Calculated properties

Task: estimate the SevenNet-0 (machine-learned potential) result for tetragonal Sc5Bi4Te (I4/mmm, #139).
Answer: formation energy -0.82 eV per atom

In experiments on unstrained SrSnO3 (orthorhombic perovskite, Pnma), the band gap is 4.27 eV (indirect).
Task: estimate the r2SCAN result for orthorhombic strontium stannate (Imma, #74) (+1.2% uniaxial strain along [010]).
Answer: theoretical energy band gap 2.44 eV

Task: estimate the BEEF-vdW result for trigonal Re2Sn3Te10 (P-3m1, #164).
Answer: average DOS within approximately ±0.4 eV of the Fermi level 0.847 states/eV per atom

Q: What does HSE06 give for Ba2VO3H (Immm) (at 6 GPa)?
A: The average volume per atom is 14.1 A^3/atom.

Q: What does r2SCAN give for monoclinic SrNiP6 (C2/m, #12)?
A: The formation energy is -0.42 eV per atom.

Q: What does PBEsol+DMFT give for monoclinic TiCr2S6 (C2/m, #12) (+1.5% uniaxial strain along [010], other dimensions held)?
A: The max. long-lived d moment (PM state) is 2.562 μ_B and the instantaneous d-shell moment (maximum over sites) is 2.953 μ_B.

Task: estimate the PBEsol result for tetragonal V5W3Pd4 (I4mm, #107) (I4mm order with 67% unlike pairs).
Answer: average volume per atom 14.2 A^3/atom

Task: estimate the r2SCAN+D3(BJ)+SOC result for monoclinic C5H3Cl2HgI2N (C2/c, #15).
Answer: effective mass of electrons 1.34 m0

Task: estimate the mBEEF result for hexagonal RbPuCO5 (P6_3/mmc, #194) (remark: doubtful: it includes the strain energy of another functional's geometry).
Answer: formation energy -2.54 eV per atom

Task: estimate the HSE06+D3(BJ) result for rhombohedral TaS2H (R3m, #160).
Answer: average volume per atom 14.1 A^3/atom

Task: estimate the r2SCAN+D3(BJ) result for monoclinic phosphoric acid (Cm, #8) (at 2 GPa).
Answer: theoretical energy band gap 6.71 eV

Q: What does r2SCAN give for rhombohedral TcCuF6 (R-3, #148) (+0.75% biaxial strain in the (0001) plane)?
A: The cell length a is 4.955 Å, the length of lattice vector c is 13.83 Å, the theoretical density is 4.667 g/cc, the mean nearest-neighbour distance is 1.930 Å, the min. F–1NN distance is 1.914 Å and the longest F–neighbour distance in the first coordination sphere is 2.045 Å.

Q: What does AM05 give for Ag4Ba2SrCaBi4 (C2/m)?
A: The average DOS within approximately ±0.4 eV of the Fermi level is 0.088 states/eV per atom.

Q: What does PBEsol+SOC give for monoclinic ordered Hf0.5Ti0.5TaO4 (P2/m, #10) (at 7.5 GPa)?
A: The net magnetic moment μ is 0.11 Bohr magnetons per atom.

Q: What does PBEsol give for triclinic MgSb4O8 (P-1, #2) (on the lattice of MgBi4O8)?
A: The strong-absorption onset (α = 10 μm⁻¹) is 2.080 eV, the reflectance (589 nm) is 29.65 %, the refractive index n (λ = 589 nm) is 3.300, the extinction coefficient κ (λ = 589 nm) is 0.522, the refractive index n (λ = 193 nm) is 1.683 and the extinction coefficient κ (λ = 193 nm) is 1.423.

Task: estimate the MACE-MPA-0+D3(BJ) (machine-learned potential) result for rhombohedral SrLu2HfO6 (R-3, #148) (remark: without LO-TO splitting).
Answer: highest Γ-point phonon frequency 680 1/cm

Task: estimate the r2SCAN result for Ca3In3Sn2VO14 (P321).
Answer: hole effective mass (harmonic mean over directions) 4.038 m0

Task: estimate the r2SCAN+rVV10 result for orthorhombic MnGa2SbO8 (Cmmm, #65) (at 20 GPa).
Answer: average DOS within approximately ±0.4 eV of the Fermi level 0.195 states/eV per atom, electron spin polarization in an energy window around EF 78.61 % and highest spin moment of any atom 2.231 μ_B

Task: estimate the PBEsol result for Ti3MoAl2 (P4/mmm) (at 6 GPa).
Answer: average DOS within approximately ±0.2 eV of the Fermi level 0.640 states/eV per atom

Task: estimate the PET-OMAD-S (machine-learned potential) result for rhombohedral Mo2Ru5 (R-3m, #166).
Answer: formation energy 0.14 eV per atom

Q: What does r2SCAN-L give for L10 FeNi (P4/mmm, #123)?
A: The formation energy is -0.07 eV per atom.

Task: estimate the r2SCAN result for ScPtCuGa (F-43m).
Answer: theoretical density 10.08 g/cc, mean nearest-neighbour distance 2.713 Å, cell length a 6.266 Å and mean Ga-site bond distance (CN = 8) 2.713 Å

When IF5 (C2/c) at ambient pressure is measured, the volume is 15.91 Å³/atom (diffraction).
Q: What does rev-vdW-DF2 give for orthorhombic iodine pentafluoride (Cmc2_1, #36) (at 4 GPa)?
A: The average volume per atom is 13.7 A^3/atom.

Q: What does PET-OMat-S (machine-learned potential) give for Nb3W6Mo2 (C2/m)?
A: The shear modulus (VRH average) is 98.70 GPa, the isotropic Young's modulus in the Voigt–Reuss–Hill (VRH) scheme is 262.1 GPa, the ν (Hill average) is 0.328, the longitudinal sound speed in the polycrystalline material is 5.185 km s⁻¹, the transverse acoustic velocity vT in polycrystalline form is 2.625 km s⁻¹ and the Debye temperature from elastic constants is 343.5 K.

Q: What does HSE06 give for monoclinic SnTiPt2Se8 (P2/m, #10) (remark: doubtful: it includes the strain energy of another functional's geometry)?
A: The formation energy is -0.62 eV per atom.

Q: What does r2SCAN+D3(BJ) give for trigonal HfTi2Te6 (P-31m, #162)?
A: The cell length a is 6.668 Å, the length of lattice vector c is 6.597 Å, the theoretical density is 6.797 g/cc, the mean nearest-neighbour distance is 2.789 Å, the min. Hf–1NN distance is 2.846 Å and the longest Hf–neighbour distance in the first coordination sphere is 2.846 Å.

Task: estimate the WC result for tetragonal Sc3Co2Ga (P4/mmm, #123) (spins ferromagnetic).
Answer: net magnetic moment μ 0.10 Bohr magnetons per atom

Task: estimate the HSE06 result for orthorhombic Ca2Ga2O5 (Ima2, #46) (-2.4% uniaxial strain along [010]).
Answer: strong-absorption onset (α = 10 μm⁻¹) 5.606 eV, reflectance (589 nm) 8.828 %, refractive index n (λ = 589 nm) 1.845, extinction coefficient κ (λ = 589 nm) 0.000, refractive index n (λ = 193 nm) 2.141 and extinction coefficient κ (λ = 193 nm) 0.254

Q: What does PET-MAD-S 1.6 (machine-learned potential) give for cubic CdScRhPt (F-43m, #216)?
A: The average volume per atom is 16.7 A^3/atom.

Task: estimate the r2SCAN+rVV10 result for In5AsSb4 (R3m) (remark: doubtful: it includes the strain energy of another functional's geometry).
Answer: formation energy -0.22 eV per atom

Task: estimate the LDA result for trigonal In3B5N5As3 (P3m1, #156).
Answer: average DOS within approximately ±0.4 eV of the Fermi level 0.322 states/eV per atom

Q: What does PBEsol give for Hf2FeCo6 (C2/m) (+3% biaxial strain in the (010) plane)?
A: The average volume per atom is 12.7 A^3/atom.